compound  symmetry  system  experiment  method  remark  result
CoNiB2  Amm2  +1.5% biaxial strain in the (001) plane  -  PBEsol  doubtful  ε$_{⊥}$ (normal to the (001) plane) -1.114 %
hexagonal Al$_{3}$LaC$_{3}$  P6$_{3}$/mmc, no. 194  (0001) biaxial strain, ε$_{∥}$ = +2.4%, ε$_{⊥}$ = 0  -  SevenNet-0 (machine-learned potential)  -  elastic strain energy 15.59 meV/atom; average in-plane stress (tensile positive) 7.412 GPa
IrCoNi2Si4  Pm  +1.2% biaxial strain in the (001) plane  -  PBEsol  -  distance from cobalt to the furthest atom in its first coordination sphere 2.753 Å; ε$_{⊥}$ (normal to the (001) plane) -1.186 %
trigonal Sn$_{2}$CuAu  P$\bar{3}$m1, no. 164  -  -  PBE  -  density of states within about 0.2 eV of the Fermi energy 0.333 states/eV per atom; Fermi velocity averaged over the Fermi surface 11.18 10⁵ m/s; Hill shear modulus 26.63 GPa; E$_{VRH}$ 71.54 GPa; elastic stiffness coefficient c$_{11}$ 102.2 GPa; elastic stiffness coefficient c$_{12}$ 67.20 GPa
trigonal strontium titanium trioxide (SrTiO$_{3}$)  P3m1, no. 156  -  SrTiO3 (perovskite): band gap 3.2 eV (n-type anode, band-gap light photon energy)  SCAN  -  calculated bandgap energy 2.3 eV
rhombohedral ordered Sn$_{0.4}$Si$_{0.6}$C  R3m, no. 160  -  -  LDA  -  volume per atom 13 Å3/atom
cubic NaAs$_{2}$  Fd$\bar{3}$m, no. 227  -  -  PBEsol  -  volume per atom 21 Å3/atom
monoclinic NbTi$_{2}$Hf$_{2}$N$_{5}$  Cm, no. 8  -  -  PBEsol  -  density of states within about 0.2 eV of the Fermi energy 0.312 states/eV per atom
tetragonal Ti$_{2}$HfBa$_{3}$O$_{9}$  P4/mmm, no. 123  -1% [001] uniaxial strain  -  MACE-MPA-0 (machine-learned potential)  -  volume per atom 14 Å3/atom
tetragonal Ta$_{2}$YCs$_{2}$O$_{8}$  P4/mmm, no. 123  -  -  SevenNet-0 (machine-learned potential)  -  volume per atom 18 Å3/atom
tetragonal SnCa$_{2}$PI$_{3}$  P4/mmm, no. 123  -  -  r²SCAN  -  ρ 4.232 g cm⁻³; mean nearest-neighbor separation 3.095 Å; cell parameter a 6.224 Å; c 6.183 Å; mean distance d$_{avg}$ of the 4 nearest atoms from the I site 3.105 Å
monoclinic Ti$_{3}$SrBa$_{2}$O$_{9}$  Pm, no. 6  -1.2% biaxial strain parallel to (001)  -  PBEsol  -  volume per atom 12 Å3/atom
Ir2PtCuAl8  C222  +2.4% uniaxial strain along [001]  -  PBEsol  -  distance from platinum to the furthest atom in its first coordination sphere 2.619 Å; mean transverse strain ε$_{trans}$ -0.771 %
trigonal ordered SnS$_{0.5}$Se$_{1.5}$  P$\bar{3}$m1, no. 164  -  -  r2SCAN+D3(BJ)  -  hole eff. mass (directional harmonic avg.) 0.668 m₀
trigonal Ti$_{3}$LiS$_{6}$  P$\bar{3}$m1, no. 164  +2% biaxial strain parallel to (0001)  -  GFN1-xTB (tight binding)  doubtful: it relaxed to a cell whose proportions differ from the given one's by over 8%  volume per atom 16 Å3/atom
B27 iron monoboride  -  -  ordered moment 1.1 μB (for Fe, 4 K, magnetisation)  WC  -  density of states within about 0.2 eV of the Fermi energy 0.792 states/eV per atom; degree of spin polarisation around E$_{F}$ -74.22 %; maximum spin magnetic moment on a single atom 1.208 μ_B
tetragonal gadolinium orthovanadate (GdVO$_{4}$)  I4$_{1}$/amd, no. 141  -1% biaxial strain parallel to (110)  -  LAK  doubtful  hole eff. mass (directional harmonic avg.) 5.956 m₀
Sc2BiAlO6  R3  -  -  LDA  -  E$_{form}$ -3.2 eV per atom
monoclinic Al$_{2}$GaYN$_{4}$  C2/m, no. 12  -  -  PET-OMAD-S (machine-learned potential)  -  bulk modulus B 197 GPa
ZnS  P63mc  +1.6% biaxial strain in the (11-20) plane, other dimensions held  -  PBEsol  -  mean nearest-neighbor separation 2.341 Å; d$_{min}$(Zn–first shell) 2.340 Å; distance from zinc to the furthest atom in its first coordination sphere 2.353 Å
tetragonal Sn$_{2}$ZrBa$_{3}$O$_{9}$  P4/mmm, no. 123  -1.2% biaxial strain parallel to (001)  -  rigid-ion Morse (force field)  -  elastic strain energy 4.616 meV/atom; average in-plane stress (tensile positive) -4.404 GPa
HfZrTa3NbC6  Cm  +2.25% uniaxial strain along [001]  -  r2SCAN+rVV10  -  density of states within about 0.4 eV of the Fermi energy 0.290 states/eV per atom
hexagonal niobium monophosphide (NbP)  P$\bar{6}$m2, no. 187  -  -  AM05  -  E$_{form}$ -1.1 eV per atom
hexagonal dipalladium silicide (Pd$_{2}$Si)  P6$_{3}$/mmc, no. 194  -  Pd2Si (P-62m): formation enthalpy -0.8297 eV/atom  PBEsol  -  E$_{form}$ -0.6 eV per atom
tetragonal ordered SrHf$_{0.5}$Ti$_{0.5}$O$_{3}$  P4/mmm, no. 123  -1% biaxial strain parallel to (100)  -  CHGNet 0.3.0 (machine-learned potential)  -  volume per atom 13 Å3/atom
trigonal PtSnS$_{3}$Se  P3m1, no. 156  -2.4% biaxial strain parallel to (0001)  -  PBE+D3(BJ)  -  volume per atom 21 Å3/atom
Ni3SO6  R3  no spin  -  PBEsol+U  doubtful: it includes the strain energy of another functional's geometry  relative energy E$_{rel}$ (FM-initialized state taken as zero) 2202 meV per Ni atom
Fe2Co3Ga  P4/mmm  -1.5% biaxial strain in the (100) plane  -  PBEsol  -  net spin moment 1.6 μB per atom
rhombohedral ordered AlP$_{0.2}$As$_{0.8}$  R3m, no. 160  +0.5% biaxial strain parallel to (0001)  -  PBEsol  -  volume per atom 23 Å3/atom
monoclinic HfSiC$_{2}$  Cm, no. 8  -  -  PBEsol  -  cell parameter a 21.54 Å; b-axis lattice constant 3.286 Å; c 5.966 Å; ρ 7.535 g cm⁻³; mean nearest-neighbor separation 1.959 Å; lattice angle β of the conventional cell 105.6 deg
orthorhombic MoZrSiGe  Pmmm, no. 47  at a pressure of 12 GPa  -  PBE  -  density of states within about 0.2 eV of the Fermi energy 0.535 states/eV per atom; Fermi velocity averaged over the Fermi surface 5.588 10⁵ m/s
trigonal ordered Cd$_{0.5}$Hg$_{0.5}$S  P3m1, no. 156  -2.4% biaxial strain parallel to (10$\bar{1}$0)  -  PBEsol  doubtful: the gap is so narrow that the bands may be crossed or inverted  calculated smallest valence-to-conduction band gap at the same k-point 0.109 eV